Calculations on platinum diarsenide (PtAs2) (C2/c) with MACE-MPA-0 (machine-learned potential) yield a cell volume per atom of 21 A^3/atom. Experiment gives PtAs2 (Pa-3) a volume of 17.70 Å³/atom (diffraction).
With PBE, we obtain for ordered Mg2Si0.5Ge0.5 (P4/nmm) (2/2 superlattice) (remark: doubtful: the gap is so narrow that the bands may be inverted) a harmonic mean of the directional hole effective masses of 0.159 m_e.
Calculations on Zr2TaTiSi4 (Pm) (2/2 superlattice) with r2SCAN (remark: doubtful: it includes the strain energy of another functional's geometry) yield a ΔHf of -0.8 eV/atom.
With PBE, we obtain for delta-hafnium mononitride a cell volume per atom of 12 A^3/atom. In experiments on HfN (Fm-3m), the volume is 11.53 Å³/atom (diffraction).
With LDA, we obtain for CoIrAl2 (P4/mmm) a computed bandgap energy of 0.0 eV.
Calculations on HfVO4 (P-42_1m) (2/2 superlattice) with PBEsol yield a mean density of states in a window of roughly ±0.4 eV centred on EF of 0.357 states/eV per atom, a degree of spin polarisation around EF of 95.75 % and a max. atomic spin moment ms of 0.984 Bohr magnetons.
Calculations on PdPtNi2Ge4 (Pm) (1 + 1 superlattice) with PET-OMat-S (machine-learned potential) yield a Voigt–Reuss–Hill shear modulus of 50.36 GPa, an E_VRH of 133.9 GPa, a highest Gamma-point phonon wavenumber of the calculated cell of 246.1 cm^-1, a Poisson's ratio (Voigt–Reuss–Hill average) of 0.330, a longitudinal sound velocity vl (polycrystalline) of 4.520 km s⁻¹ and a transverse acoustic velocity vT in polycrystalline form of 2.279 km s⁻¹.
With PBEsol+D3(BJ), we obtain for SrZnF4 (P4/mmm) (remark: doubtful: it includes the strain energy of another functional's geometry) a ΔHf of -3.1 eV/atom.